formula  symmetry  case  method  remark  result  observed
ordered GaP0.5As0.5  No. 156  -  GFN1-xTB (tight binding)  -  cell volume per atom 23 Å³/atom  -
α-LiAlO2  -  +1.5% biaxial strain in the (0001) plane  rigid-ion Morse (force field)  -  cell volume per atom 8 Å³/atom  unstrained LiAlO2 (P41212): volume = 10.43 Å³/atom (345 K, diffraction)
10H-ZnS  No. 186  -  Stillinger-Weber (force field)  -  cell volume per atom 20 Å³/atom  volume = 19.76 Å³/atom (10-layer polytype, diffraction)
WMoGeSi3  Amm2  -  CHGNet 0.3.0 (machine-learned potential)  -  cell volume per atom 14 Å³/atom  -
AlB2-type TaB2  P6/mmm  -  MACE-MPA-0 (machine-learned potential)  without LO-TO splitting  highest-frequency Γ mode without LO–TO splitting 740 cm^-1  -
Fe7Co  No. 229  -1.2% biaxial strain in the (001) plane  PET-OMat-S (machine-learned potential)  -  cell volume per atom 11 Å³/atom  -
tetragonal WO3  No. 129  +2.25% uniaxial strain along [001]  DFT (PBEsol)  -  lowest zone-centre optic mode frequency (negative when imaginary) -116.1 cm^-1  -
SrGeMoO6  No. 149  -  rVV10  -  enthalpy of formation -2.3 eV per atom  -
zinc blende CuI  -  +2% biaxial strain in the (111) plane  DFT (PBE)  -  computed lowest direct band-gap energy E_dir 0.991 eV  unstrained CuI (F-43m): band gap = 2.95 eV (298 K)
BaSrRu2O6  Imm2  -  DFT-LDA  -  D(E) averaged from about 0.2 eV below to about 0.2 eV above EF 0.691 states/eV per atom; spin polarization ratio near the Fermi energy -3.93 %; maximum local spin moment 0.974 μ_B  -
K3TeF  Pm-3m  +2.4% biaxial strain in the (001) plane, other dimensions held  DFT (PBE)  -  hole eff. mass (directional harmonic avg.) 0.693 m_e  -
Hf2TiS3Se3  -  sheet, +3% biaxial strain in its plane  rev-vdW-DF2  -  EA 5.5 eV  -
PdCo2Si6  P-3m1  -  r2SCAN meta-GGA  -  theoretical density 5.359 g cm⁻³; ⟨dNN⟩ 2.286 angstrom; a 3.774 angstrom; cell parameter along the c axis 9.868 angstrom; mean bond length between the Pd site and its 8 nearest neighbours 2.497 angstrom  -
HfTi7Si7Ge  No. 6  +4.5% biaxial strain in the (001) plane  r2SCAN meta-GGA  -  a 6.885 angstrom; b-axis lattice constant 3.827 angstrom; cell parameter along the c axis 9.844 angstrom; theoretical density 5.011 g cm⁻³; ⟨dNN⟩ 2.531 angstrom; smallest first-neighbour distance of germanium 2.528 angstrom  -
cubic Si3N4  -  +3.6% shear strain between [001] and [110]  DFT (PBE)  -  computed lowest direct band-gap energy E_dir 2.911 eV  unstrained Si3N4 (cubic spinel, Fd-3m): band gap = 4.8 eV (powder, soft X-ray absorption and emission spectroscopy)
Pb2P2S7  No. 5  +1% uniaxial strain along [001]  DFT (PBE)  doubtful: it relaxed to a cell whose proportions differ from the given one's by over 8%  cell volume per atom 27 Å³/atom  -
MoO3  -  2D sheet, -0.75% biaxial strain in its plane  DFT (PBEsol)  -  hole eff. mass (directional harmonic avg.) 1.169 m_e; E(ε) − E(0) 1.543 meV per atom  -
IrCu2Al3  No. 65  +2.4% biaxial strain in the (001) plane  PET-OMAD-S (machine-learned potential)  -  cell volume per atom 13 Å³/atom  -
TiMoSe4  No. 164  -  r2SCAN+rVV10  -  cell volume per atom 21 Å³/atom  -
monoclinic HfO2  P21/c  -1.2% biaxial strain in the (001) plane  DFT (PBEsol)  -  d_max from O to its first coordination shell 2.229 angstrom; (001) out-of-plane strain 1.162 %  -
In2GeSiO7  No. 8  -  SevenNet-l3i5+D3(BJ) (machine-learned potential)  -  cell volume per atom 13 Å³/atom  -
MoSSe  -  2D sheet  DFT (PBEsol)  -  ⟨dNN⟩ 2.435 angstrom; geometric thickness (center to center of the outermost atoms) 3.224 angstrom; a 3.202 angstrom; mean bond length between the Mo site and its 6 nearest neighbours 2.454 angstrom  -
AgCrSe2  No. 160  spins alternating (10-10) planes  DFT (PBEsol)  -  maximum local spin moment 2.780 μ_B; total energy with respect to the ferromagnetically initialized calculation 31.84 meV per Cr atom  AgCrSe2 (R3m): ordered moment = 2.7 μB (for Cr, neutron diffraction)
Pd2Cd  No. 194  -  PET-MAD-S 1.6 (machine-learned potential)  without LO-TO splitting  highest-frequency Γ mode without LO–TO splitting 308 cm^-1  -
C49 TiSi2  No. 63  +0.5% biaxial strain in the (010) plane  DFT (PBE)  -  d_max from Si to its first coordination shell 2.825 angstrom; (010) out-of-plane strain -0.316 %  -
Sn4S5Se3  P3m1  -  PET-OMat-S+D3(BJ) (machine-learned potential)  -  enthalpy of formation -0.5 eV per atom  -
InY2AlN4  P-4m2  -  MACE-MPA-0 (machine-learned potential)  -  enthalpy of formation -1.0 eV per atom  -
ilmenite-type MgSnO3  R-3  -1.5% biaxial strain in the (0001) plane  DFT (PBEsol)  -  (0001) out-of-plane strain 1.124 %  -
Sn3Se4Te2  P-3m1  -  DFT (PBEsol)  -  D(E) averaged from about 0.2 eV below to about 0.2 eV above EF 0.282 states/eV per atom  -
FeCoPt2  No. 216  -  PET-OMat-S (machine-learned potential)  -  C11 114.6 GPa; C12 229.4 GPa; C44 51.82 GPa  -
MnFe2Ni9  No. 123  +0.8% biaxial strain in the (001) plane  MEAM (force field)  -  E(ε) − E(0) 1.149 meV per atom; average in-plane normal stress (+ tensile, − compressive) 2.022 GPa  -
PtNiAl2  No. 31  -4.5% uniaxial strain along [010]  DFT (PBE)  -  d_max from Al to its first coordination shell 2.851 angstrom; mean transverse normal strain 1.145 %  -